DFT results

With DFT-HSE06, we obtain for Al2PoTe2 (Imm2) a bulk modulus B of 23 GPa.

With DFT-PBEsol, we obtain for Pd3Si4 (R-3m) (-2.4% biaxial strain in the (0001) plane) an atomic volume of 15.2 Å³/atom.

Calculations on monoclinic Na2AuGaF6 (C2/m, monoclinic) (+1% biaxial strain in the (100) plane, other dimensions held) with DFT-PBEsol (remark: doubtful) yield a directionally averaged hole effective mass (harmonic mean) of 4.955 m_e.

Calculations on orthorhombic WMoIrRh (Pmmm, orthorhombic) with DFT-PBEsol yield a transverse sound velocity v_t of the polycrystalline aggregate of 3.348 km/s and an elastic Debye temperature θ_D of 454.7 K.

Calculations on cubic TiMnIrRu (P-43m, cubic) with HSE03 yield a net magnetic moment μ of 1.09 μ_B/atom.

With DFT-HSE06, we obtain for tetragonal Cd4SSe2Te (P-4m2, tetragonal) (-0.5% uniaxial strain along [001]) a computed minimum vertical band gap of 1.368 eV, a strain energy E_s of 0.578 meV/atom and a uniaxial stress σ (positive in tension) of -0.139 GPa.

With DFT-r2SCAN, we obtain for hexagonal Sc6ZnSe2 (P-62m, hexagonal) (on the lattice of Sc6ZnTe2) a nearest-neighbor distance averaged over all atoms of 2.900 Å and an average Se-site bond length (9 nearest neighbors) of 3.017 Å.

With Stillinger-Weber (force field), we obtain for trigonal HgCd2S2Se (P3m1, trigonal) a G_VRH of 32.11 GPa, a VRH Young's modulus of 81.46 GPa, an elastic constant C11 of 104.0 GPa, an elastic constant C12 of 36.20 GPa, an elastic constant C13 of 34.40 GPa and an elastic constant C33 of 109.7 GPa.

Calculations on tetragonal MgVF6 (P4/mmm, tetragonal) (P4/mmm order with 33% unlike pairs) with MVS yield a net magnetic moment μ of 0.14 μ_B/atom.

Calculations on monoclinic NiPd2Sn4 (Cm, monoclinic) (-4.5% biaxial strain in the (010) plane) with DFT-PBEsol yield a computed band gap of 0.00 eV.

Calculations on monoclinic SbAs5S3Se6 (Cm, monoclinic) (+3% uniaxial strain along [100], other dimensions held) with r²SCAN+D3(BJ) yield a directionally averaged hole effective mass (harmonic mean) of 0.393 m_e, a strain energy E_s of 0.600 meV/atom and a uniaxial stress σ (positive in tension) of 0.535 GPa.

Experiment gives NaSb (P21/c) a formation enthalpy of -66.11 kJ/mol (selected value of Hultgren et al.). Calculations on monoclinic NaSb (P21/c, monoclinic) with PET-OMAD-S (machine-learned potential) yield an E_f of -0.32 eV/atom.

With PET-OMat-S (machine-learned potential), we obtain for triclinic Cu2ZnSiS3Te (P1, triclinic) a G_VRH of 31.14 GPa, a VRH Young's modulus of 80.82 GPa, a largest normal-mode wavenumber at the simulation cell's Brillouin-zone center of 475.2 cm⁻¹, an energy relative to the Cm ordering with 50% unlike pairs of 8.267 meV/atom, a ν (Hill average) of 0.297 and an aggregate compressional wave velocity V_P of 4.878 km/s.

Calculations on monoclinic Mg2Ta2O7 (C2/m, monoclinic) (-1.5% uniaxial strain along [100], other dimensions held) with mBJ yield an E_onset (α = 10 μm⁻¹) of 5.835 eV, an optical reflectivity at a wavelength of 589 nm of 7.905 %, a refractive index at a wavelength of 589 nm of 1.782, a 589 nm extinction coefficient of 0.000, a refractive index at a wavelength of 193 nm of 2.208 and a 193 nm extinction coefficient of 0.528.

Calculations on Pd2Pt6Si (Immm) (-1% uniaxial strain along [010]) with DFT-r2SCAN yield a length of lattice vector a of 3.933 Å, a lattice parameter b of 8.157 Å, a lattice parameter c of 8.328 Å, a density ρ of 17.55 g cm⁻³, a nearest-neighbor distance averaged over all atoms of 2.679 Å and a shortest center-to-vertex distance in the Si coordination polyhedron of 2.674 Å.

With DFT-PBEsol, we obtain for tetragonal ordered In0.75Ga0.25Sb (I-42m, tetragonal) (+2% uniaxial strain along [110], other dimensions held) a strain energy E_s of 3.007 meV/atom and a uniaxial stress σ (positive in tension) of 1.492 GPa.